Simulation summary

r2SCAN gives Ir2AsPS2 (P21) a volume of 16 Å³/atom.

r2SCAN predicts that Ce3Co7P5 (I-4m2) has a volume of 14 Å³/atom.

vdW-DF3-opt2 predicts that NdBiCuO4 (I4mm, #107) has a volume of 14 Å³/atom.

r2SCAN gives PrCo4B (P6/mmm, #191) a volume of 13 Å³/atom. In experiments on it, the volume is 13.02 Å³/atom (diffraction).

r2SCAN gives Si2B2O7 (Cm, #8) a volume of 23 Å³/atom.

r2SCAN gives Sm3Lu3MoTe2 (Amm2, #38) a volume of 28 Å³/atom.

r2SCAN+rVV10 gives K2CoIO6 (I4/mmm, #139) a volume of 12 Å³/atom.

r2SCAN+D4 gives Bi2O2Se (I4/mmm, #139) a volume of 18 Å³/atom. In experiments on it, the volume is 18.49 Å³/atom (diffraction).

r2SCAN+rVV10 predicts that C6H8O4Se2 (P-1, #2) has a volume of 11 Å³/atom.

r2SCAN predicts that K4Ta6O17 (Amm2, #38) has a volume of 13 Å³/atom.

r2SCAN+rVV10 predicts that Tl3PS3 (R3m, #160) has a volume of 26 Å³/atom.

r2SCAN gives Pu2RuSi3 (Fmmm) a volume of 19 Å³/atom.

r2SCAN gives PaVB4 (Cmmm, #65) a volume of 10 Å³/atom.

r2SCAN gives Lu4Cd3O9 (C2/m, #12) a volume of 13 Å³/atom.

rev-vdW-DF2 predicts that TaTeSe (P63mc) has a volume of 25 Å³/atom.

r2SCAN+rVV10 gives Rb4Cu4Br8Cl3 (Cmmm, #65) a volume of 27 Å³/atom.

r2SCAN+U gives NiSc7Cl12 (R-3) a volume of 23 Å³/atom.

PBE gives Tm3YO6 (R3) a volume of 14 Å³/atom.

r2SCAN gives CaAu2Al (R-3m) a volume of 22 Å³/atom.

r2SCAN predicts that rhodochrosite (MnCO3) (R-3c) has a volume of 10 Å³/atom. As measured, it has a volume of 10.32 Å³/atom (diffraction).

r2SCAN predicts that ordered Hg0.5Cd0.5O (C2/m, #12) has a volume of 16 Å³/atom. As measured, it has a volume of 15.04 Å³/atom (diffraction).

r2SCAN gives Na3Li4Cu2Cl11 (P-1, #2) a volume of 22 Å³/atom.

HSE06 predicts that CaYCuS3 (Cmcm, #63) has a volume of 21 Å³/atom.

PBE predicts that SmTe2 (I4/mmm) has a volume of 30 Å³/atom.